DFT results

compound  symmetry  case  theory  remark  volume [Å³/atom]  experiment
CuLi7  Fm-3m  -  r2SCAN meta-GGA  -  17  -
HgZnAs2P2  C2  C2 configuration, 83% heteroatomic pairs  PET-MAD-S 1.6 (machine-learned potential)  -  22  -
C5H8Te3  C2/c  -  rVV10  -  15  -
BiBa  P6_3/mmc  -  optPBE-vdW  -  46  -
Ga2NiCo  P4mm  -  MACE-MPA-0 (machine-learned potential)  -  12  -
As4SSe5  C2/m  -  r2SCAN meta-GGA  -  24  -
Sn5In3  Pmmm  -  DFT-LDA  -  26  -
Al5Co4Ru  Cmmm  -2.4% isotropic strain within the (001) plane  DFT (PBEsol)  -  11  -
MoMnFeZn  F-43m  -3% biaxial strain in the (001) plane  DFT (PBEsol)  -  12  -
Ag2CoSc3  Cmmm  -1.2% isotropic strain within the (001) plane  DFT (PBEsol)  -  18  -
C12H10Cl2CdN2O4  P-1  -  MACE-MPA-0+D3(BJ) (machine-learned potential)  doubtful: it relaxed to a cell whose proportions differ from the given one's by over 8%  11  -
Zn2AuSr2Sb3  P6_3/mmc  external pressure of 0.5 GPa  CHGNet 0.3.0 (machine-learned potential)  -  28  -
Cd3Mg2S5  I-4m2  -  HSE06 hybrid DFT  -  24  -
Bi4Sb2Se9  Cm  -  r²SCAN+D3(BJ)  -  28  -
GaYH4F2  I4/mmm  -  DFT (PBEsol)  -  15  -
rock-salt PbPo  -  -  DFT (PBEsol)  -  36  volume = 35.77 Å³/atom (diffraction)